Within PBEsol, Pb₂Ge₃C₅ (C2, No. 5) is found to have an electron band mass of 0.14 mₑ.
rutile titanium(IV) oxide (P4₂/mnm, No. 136) was studied in PBE+U, where its average volume per atom equals 11.0 Å³/atom. When TiO2 (P42/mnm) is measured, the volume is 10.38 Å³/atom (diffraction).
Sr₂CrTiO₆ (strontium chromium titanium oxide) (Fm3̄m, No. 225) was studied in SevenNet-0 (machine-learned potential), where its lowest zone-center optical phonon frequency (negative if imaginary) equals -56.65 cm⁻¹.
SnPbSi2Ge4 (I-4) (+2% biaxial strain in the (001) plane, other dimensions held) was studied in PBE, where its strain energy Es equals 7.645 meV atom⁻¹ and its direction-averaged in-plane stress σip (positive for tension) equals 2.323 GPa.
PtCo₇Si₄ (platinum cobalt silicide) (Pmm2, No. 25) was studied in PBE (remark: doubtful: it includes the strain energy of another functional's geometry), where its heat of formation equals -0.34 eV/atom.
Within r²SCAN+rVV10, B4C2Sn (R3m) (remark: doubtful: it includes the strain energy of another functional's geometry) is found to have a heat of formation of 0.81 eV/atom.
K4HF3 (P4/mmm) was studied in SevenNet-0 (machine-learned potential), where its lowest zone-center optical phonon frequency (negative if imaginary) equals 59.40 cm⁻¹.
Within r2SCAN, InGaAsSb (Pm) is found to have an E − E(Pmm2 ordering) of 4.322 meV atom⁻¹.
Within PBE, CoVAsO₆ (Cc, No. 9) is found to have a largest local spin magnetic moment μ_spin of 2.519 μB.
Within PBEsol, SrZrNi₄P₄ (strontium zirconium nickel phosphide) (C2/m, No. 12) (at 9 GPa) is found to have an average volume per atom of 13.0 Å³/atom.
AuInS₂ (gold indium sulfide) (P3m1, No. 156) was studied in PET-MAD-S 1.6 (machine-learned potential), where its B0 equals 47 GPa.
CrSeO₄ (C2/c, No. 15) was studied in TPSS, where its total magnetic moment per atom equals 0.67 Bohr magnetons per atom.
TiMo intermetallic (R3̄m, No. 166) was studied in PET-MAD-S 1.6 (machine-learned potential) (remark: doubtful: it relaxed to a cell whose proportions differ from the given one's by over 8%), where its total energy with respect to the Pmm2 structure equals 295.2 meV atom⁻¹.
niobium monophosphide (P6̄m2, No. 187) was studied in MACE-MPA-0 (machine-learned potential), where its single-crystal elastic constant C44 equals 146.8 GPa.
A two-dimensional (2D) nanosheet of GeSc₂SeTe₃ (+0.5% biaxial strain in its plane) was studied in HSEsol, where its theoretical VBM–CBM gap equals 0.28 eV.
W₂Mo₂S₃Se₅ (P3m1, No. 156) (-1% biaxial strain in the (0001) plane) was studied in LDA, where its direction-averaged hole mass mh (harmonic mean) equals 0.973 mₑ.
AuZn₂ intermetallic (I4/mmm, No. 139) (+0.75% uniaxial strain along [110]) was studied in PET-MAD-S 1.6 (machine-learned potential) (remark: without LO-TO splitting), where its top zone-centre optical mode equals 171 cm⁻¹.
La₄LuSc₃O₁₂ (lanthanum lutetium scandium oxide) (P1̄, No. 2) (-1% uniaxial strain along [001]) was studied in r2SCAN, where its electron band mass equals 1.42 mₑ.
Within LDA, BaAuTeF (P4/nmm, No. 129) (remark: without LO-TO splitting) is found to have a top zone-centre optical mode of 238 cm⁻¹.
Within PBE+D3(BJ), PtO2 (P63mc) is found to have an a-axis lattice constant of 3.145 Å, a unit cell dimension c of 8.442 Å, a ρ of 10.43 g/cm^3, a mean nearest-neighbour distance of 2.045 Å, a min. Pt–1NN distance of 2.045 Å and a longest Pt bond length in the first coordination shell of 2.045 Å. In the lab, it shows a = 3.1, c = 8.32 Å (powder). In the lab, PtO2 (phase not stated) shows a density of 10200 kg/m³, or 10.2 g/cm³ (298 K).
CaSrTi₂O₆ (calcium strontium titanium oxide) (Amm2, No. 38) (-3% biaxial strain in the (001) plane) was studied in LDA, where its electron band mass equals 0.53 mₑ.
Lu₃Cr₆NiC₂ (lutetium chromium nickel carbide) (Cmcm, No. 63) was studied in PBE, where its heat of formation equals 0.01 eV/atom.
Within PBE, cubic lanthanum aluminium oxide is found to have a heat of formation of -3.31 eV/atom. As measured, La2Al2O6 (R-3c) has a formation enthalpy of -3588 kJ/mol (298 K).
Within PET-OMat-S (machine-learned potential), In4PAs3 (I212121) is found to have an average volume per atom of 28.8 Å³/atom.
Within PBEsol, NaLiV₂O₆ (sodium lithium vanadium oxide) (C2/c, No. 15) (-1% biaxial strain in the (001) plane) is found to have an a-axis lattice constant of 9.907 Å, a unit-cell edge length b of 9.941 Å, a unit cell dimension c of 5.796 Å, a ρ of 2.853 g/cm^3, a mean nearest-neighbour distance of 1.780 Å and a min. V–1NN distance of 1.649 Å. Measurements on NaLiV2O6 (C2/c) find a = 10.184, b = 9.067, c = 5.832 Å (X-ray diffraction, on the paper's own axes).
Within PBE, a two-dimensional (2D) nanosheet of rhenium selenide sulfide is found to have a mean nearest-neighbour distance of 2.453 Å, a geometric thickness (center to center of the outermost atoms) of 3.499 Å, an a-axis lattice constant of 5.533 Å and a mean bond length between the Re site and its 6 nearest neighbours of 2.485 Å.
Within PBE, MgHgZn₂S₄ (magnesium mercury zinc sulfide) (P3m1, No. 156) (P3m1 order with 30% unlike pairs) is found to have an average volume per atom of 22.5 Å³/atom.
YFe6Ga2Ge4 (Cmcm) was studied in PBE, where its a-axis lattice constant equals 8.210 Å, its unit-cell edge length b equals 17.49 Å and its unit cell dimension c equals 5.078 Å.
Within PET-MAD-S 1.6+D3(BJ) (machine-learned potential), GeSSe (P3m1, No. 156) is found to have an average volume per atom of 21.2 Å³/atom.
h-boron nitride (+1.5% uniaxial strain along [0001], other dimensions held) was studied in rev-vdW-DF2 (remark: doubtful), where its direction-averaged hole mass mh (harmonic mean) equals 1.150 mₑ.
AuCoAs₂ (gold cobalt arsenide) (P3̄m1, No. 164) was studied in LAK, where its average volume per atom equals 17.5 Å³/atom.
Within rVV10, In₃AlGa₂S₃Se₃ (Cm, No. 8) is found to have an average volume per atom of 26.4 Å³/atom.